| Compound | Symmetry | System | Method | Remark | Result | experiment |
|---|---|---|---|---|---|---|
| Au1 C2 Hg1 Ti4 | P6̄m2 | - | r²SCAN | - | density 8.887 g/cm3; mean nearest-neighbour distance 2.320 angstrom; lattice parameter a 3.093 angstrom; c-axis length 13.83 angstrom; average distance from the Ti site to its 3 nearest neighbors 2.124 angstrom | - |
| Mo1 O6 Sr3 | C2/m | -1.5% uniaxial deformation along [010] | PBEsol | - | average volume per atom 14.5 A^3/atom | - |
| In1 S1 | - | freestanding sheet | r²SCAN | - | lowest optical-branch frequency at the BZ center (negative for an imaginary mode) 45.52 cm⁻¹ | - |
| Mn4 Pb1 Se2 Te3 | I4̄m2 | - | r²SCAN | - | density 5.032 g/cm3; mean nearest-neighbour distance 2.690 angstrom; lattice parameter a 4.444 angstrom; c-axis length 32.34 angstrom; average distance from the Mn site to its 4 nearest neighbors 2.669 angstrom | - |
| Nb1 S1 Se2 Sn2 Te3 | Cm | - | optB88-vdW | - | E_form -0.43 eV/atom | - |
| C1 S2 | P4₂/mnm | at a pressure of 0.5 GPa | HSE06+D3 | - | lowest optical-branch frequency at the BZ center (negative for an imaginary mode) 46.87 cm⁻¹ | - |
| BaFeSeO6 | C2 | spins parallel | LDA+U | - | magnetic moment 0.44 μB/atom | - |
| Al5 Nb1 Ti6 | Cmmm | - | r²SCAN+SOC | - | DOS within ~0.4 eV of E_F 0.778 states/eV per atom | - |
| Hf1 N4 Ti1 Zr2 | Pmm2 | - | HSEsol | - | computed band gap 0.00 eV | - |
| Al1 Pd1 Sr2 | R3m | - | LDA | - | average volume per atom 31.2 A^3/atom | - |
| Re2 S7 Te1 Ti2 | Pm | using the W₂Re₂S₇Te cell parameters | r²SCAN+D3(BJ) | - | mean nearest-neighbour distance 2.396 angstrom; average Ti-site bond length (first coordination sphere) 2.387 angstrom | - |
| Cs2Cd2SbBi | P4mm | - | PET-OMAD-S (machine-learned potential) | - | lowest optical-branch frequency at the BZ center (negative for an imaginary mode) 32.29 cm⁻¹ | - |
| Hg2 Pb1 Se6 Zn3 | Pmm2 | - | PBEsol | - | hole eff. mass (directional harmonic avg.) 0.831 m₀; median photon energy hν for optical transitions 3.699 eV | - |
| orthorhombic Ta₃N₅ | - | -1.5% uniaxial deformation along [100] | r²SCAN | - | lattice parameter a 3.822 angstrom; cell parameter along the b axis 10.34 angstrom; c-axis length 10.36 angstrom; density 9.945 g/cm3; mean nearest-neighbour distance 1.992 angstrom; minimum first-shell distance around N 1.953 angstrom | Ta3N5 (Cmcm): a = 3.893, b = 10.264, c = 10.264 Å (diffraction, on the paper's own axes); unstrained Ta3N5 (Cmcm): density 9.85 g/cm³ |
| Br4 C4 S3 | P1̄ | at a pressure of 3 GPa | rVV10 | - | average volume per atom 19.6 A^3/atom | - |
| C₁₂H₁₄Cl₂P₂O₈ | P1̄ | - | mBJ | doubtful | conduction-band effective mass 2.96 m₀ | - |
| Cd2 O3 Zn1 | P3̄m1 | - | MACE-MPA-0 (machine-learned potential) | - | E_form -1.22 eV/atom | - |
| Co4 Cu1 | I4/m | - | PBEsol+DMFT | - | largest local d moment surviving at long times in the paramagnet 0.831 μ_B; max. d-shell μ_inst 1.614 μ_B; quasiparticle mass enhancement 1/Z 2.363 | - |
| Cr₂GaC MAX phase | - | +3% uniaxial deformation along [0001] | TM | - | computed band gap 0.00 eV | unstrained Cr2GaC (Cr2AlC type, P63/mmc): band gap 0 eV (a metal, no gap) |
| Ba1 Sn2 Sr1 Zn2 | P3̄m1 | (0001) plane strained biaxially by -2.4%, remaining dimensions unchanged | rMS-RPBEl | - | DOS within ~0.2 eV of E_F 0.286 states/eV per atom | - |
| Au2 Na1 Rb3 Sb2 | Pm | using the K₃NaAu₂Sb₂ cell parameters | PBEsol | - | mean nearest-neighbour distance 3.035 angstrom; average Rb-site bond length (first coordination sphere) 3.760 angstrom | - |
| Pt2S3 | R-3m | - | r²SCAN+D3(BJ) | - | DOS within ~0.2 eV of E_F 0.203 states/eV per atom | - |
| YAlO3 | Pnma | +0.5% biaxial strain in the (001) plane | r²SCAN | - | conduction-band effective mass 1.78 m₀ | - |
| Ta1 Tl2 Zn1 | P4/mmm | - | WC | - | DOS within ~0.2 eV of E_F 0.648 states/eV per atom; mean Fermi speed 4.929 10⁵ m/s | - |
| Ge9 Sn1 | I4̄ | biaxially strained by -0.8% in the (001) plane | r²SCAN | - | lattice parameter a 9.038 angstrom; c-axis length 5.799 angstrom; density 5.415 g/cm3; mean nearest-neighbour distance 2.468 angstrom; minimum first-shell distance around Ge 2.450 angstrom; distance from Ge to its farthest first-shell neighbor 2.616 angstrom | - |
| Ca1 Ga1 Pd1 | P2₁/c | biaxially strained by +3% in the (100) plane | r²SCAN | - | lattice parameter a 5.794 angstrom; cell parameter along the b axis 5.971 angstrom; c-axis length 8.168 angstrom; density 5.607 g/cm3; mean nearest-neighbour distance 2.660 angstrom; minimum first-shell distance around Ga 2.483 angstrom | - |
| MnFeZn4 | Immm | +1.12% shear strain between [100] and [001] | HSE06 | - | magnetic moment 1.08 μB/atom | - |
| Ca2 Mg1 O6 Rh1 | R3̄ | - | r²SCAN | not the ground state | average volume per atom 11.4 A^3/atom | - |
| thortveitite-type Co₂P₂O₇ | - | ↑↑↓ | N12-SX | - | magnetic moment 0.18 μB/atom | - |
| CaZrN2 | P4/nmm | - | r²SCAN | - | computed band gap 1.94 eV | - |
| Cs3 K1 Rb2 Se6 | Imm2 | - | B1WC | - | computed band gap 2.38 eV | - |
| AlIn3Ge4O14 | R-3m | - | MS-PBEl | - | computed band gap 2.06 eV | - |